Al2 Hf1 O6 Sr1 [P4/mmm, No. 123] by SevenNet-l3i5 (machine-learned potential) -> enthalpy of formation -2.91 eV atom⁻¹
S1 Sb2 Te2, sheet by DFT (LDA) (remark: doubtful) -> IP 5.01 eV
N2 Ta1 Zr1 [P-6m2, No. 187], cell parameters taken from HfZrN2 by DFT-PBE -> average DOS within approximately ±0.2 eV of the Fermi level 0.465 states/eV per atom
Mo1 S4 W1 [R3m, No. 160], (0001) plane strained biaxially by +2.25% by GFN1-xTB (tight binding) -> volume 17.8 Å^3/atom
O4 Si1 Sn1 [Cmmm, No. 65], pressurized to 8 GPa by r²SCAN+rVV10 -> calculated direct band gap 3.450 eV
Hf1 Mo4 N6 Zr1 [P312, No. 149], (0001) in-plane biaxial strain of +1%, no out-of-plane cell relaxation by DFT-r2SCAN -> ⟨dNN⟩ 2.211 angstrom, minimum first-shell coordination distance d_min of Zr 2.267 angstrom, maximum first-shell Zr–neighbour separation r_max 2.267 angstrom
Al3 As1 P2 [P3m1, No. 156] by revTPSS -> hole effective mass (harmonic mean over directions) 0.328 m_0
NiSi2 (nickel disilicide) [I4/mmm, No. 139] by DFT-PBEsol -> D_calc 5.107 g/cm3, ⟨dNN⟩ 2.313 angstrom, lattice constant a 3.275 angstrom, lattice constant c 6.963 angstrom, shortest interatomic distance involving Ni 2.313 angstrom; vs lab value: NiSi2 (Fm-3m): density = 4.83 g/cm³
O8 Ti3 Zr1 [Cm, No. 8], +4.5% [001]/[010] shear strain by DFT-PBE -> shear stress σs 2.176 GPa
matlockite-type BaFCl [P4/nmm, No. 129], +0.5% strain applied along the [110] axis by DFT-PBE -> volume 24.2 Å^3/atom; vs lab value: unstrained BaFCl (P4/nmm): volume = 23.56 Å³/atom (diffraction)
Hf1 O6 Pb2 Zr1 [I4/m, No. 87] by DFT-PBE -> calculated band gap Eg 2.19 eV
Cr1 Cs3 F6 [Fm-3m, No. 225] by DFT-r2SCAN -> largest single-site spin moment (m_max) 2.870 μ_B